Calculated properties

| formula | symmetry | case | theory | remark | result | lab value |
|---|---|---|---|---|---|---|
| HgMnSi | F-43m | - | r²SCAN | not the ground state | net moment 1.58 μB per atom | - |
| Cs3ZnBr5 | I4/mcm | (001) plane strained biaxially by -4.5%, remaining dimensions unchanged | LDA | doubtful | hole mass (harmonic mean over directions) 1.855 m_e | - |
| LiInI4 | R-3m | - | MACE-MPA-0 (machine-learned potential) | doubtful: it includes the strain energy of another functional's geometry | energy of formation -0.68 eV per atom | - |
| WN | P63mc | - | PBE | doubtful: it includes the strain energy of another functional's geometry | energy of formation -0.09 eV per atom | WN (δ, WC-type, P-6m2): formation enthalpy = -24.5 kJ/mol, or -0.127 eV/atom (298 K) |
| wurtzite CdTe | P63mc | +0.8% biaxial strain in the (0001) plane | SevenNet-l3i5+D3(BJ) (machine-learned potential) | without LO-TO splitting | top optical phonon 143 cm⁻¹ | unstrained CdTe (F-43m): highest zone-centre phonon = 141 cm⁻¹ (Raman scattering) |
| Sb3AlN3As | P3m1 | - | PBE | doubtful: it includes the strain energy of another functional's geometry | energy of formation 0.14 eV per atom | - |
| FeSi-type RuGe | - | - | LDA | - | volume 13.8 Å³ per atom | - |
| CuZr | Pm-3m | - | r²SCAN | - | density of states within about 0.2 eV of the Fermi level 1.341 states/eV per atom; mean Fermi velocity 3.052 10⁵ m/s; largest spin moment on one atom 0.000 μB | - |
| ordered Hf0.5Zr1.5CN | Cm | +1.5% isotropic strain within the (100) plane | PET-MAD-S 1.6 (machine-learned potential) | - | energy relative to the unstrained cell 7.804 meV/atom; mean in-plane stress, positive in tension 6.601 GPa | - |
| ordered Hf0.5Zr0.5Si0.5Ge0.5O4 | I-4m2 | (001) plane strained biaxially by +3.6%, remaining dimensions unchanged | r²SCAN | - | hole mass (harmonic mean over directions) 2.563 m_e | - |
| Au2Bi | Fd-3m | - | PBEsol | - | bulk modulus 122 GPa | - |
| Lu2O3 | P6/mmm | - | MACE-MPA-0 (machine-learned potential) | - | volume 17.2 Å³ per atom | Lu2O3 (I213): volume = 13.94 Å³/atom (diffraction) |